Simulation summary

Compound	Space group	System	Functional	Cell volume per atom [Å³ per atom]	measured
ordered GaP₀.₄As₀.₆	Imm2	uniaxially strained by -1% along [010]	PET-OMAD-S (machine-learned potential)	21.5	-
wurtzite MgTe	-	-	DFT-r2SCAN	33.8	volume 33.00 Å³/atom (diffraction)
TiScAl₂O₆	R3	-	DFT-PBEsol	9.6	-
ordered W₀.₅Mo₀.₅Si₂	P2	+2% isotropic strain within the (001) plane	PET-OMat-S (machine-learned potential)	14.0	-
Ge4Si5C5	Cm	-3.6% uniaxial strain along [100]	DFT-PBE	13.8	-
PbFe₂O₄	Cc	-	CHGNet 0.3.0 (machine-learned potential)	16.6	-
pyrite-type PtBi2	Pa-3	-	PET-MAD-S 1.6 (machine-learned potential)	25.8	volume 25.09 Å³/atom (diffraction)
TiMoCo₆	P6̄m2	-	DFT-PBEsol	11.0	-
Sn₄As₃	R3̄m	-	MS2	24.4	volume 24.76 Å³/atom (diffraction)
rocksalt ZnO	Fm3̄m	-	revTPSS	9.8	ZnO (P63mc): volume 11.80 Å³/atom (diffraction)
Zr₄Nb₂C₃N₃	P3̄m1	P3̄m1-ordered, unlike-pair fraction 17%	DFT-PBEsol	11.7	-
Ta2NbSi6	C222	-3% biaxial strain in the (001) plane	DFT-r2SCAN	13.8	-
NaLiNb₂O₆	R3	P = 3 GPa	DFT-PBEsol	11.0	-
TiMoRu₆	P6̄m2	-	DFT-PBEsol	13.8	-
IrCoGeSi	P2₁	uniaxially strained by +1% along [001]	DFT-PBEsol	12.7	-
ZrSiC₂	P6₃mc	-	SCAN	13.3	-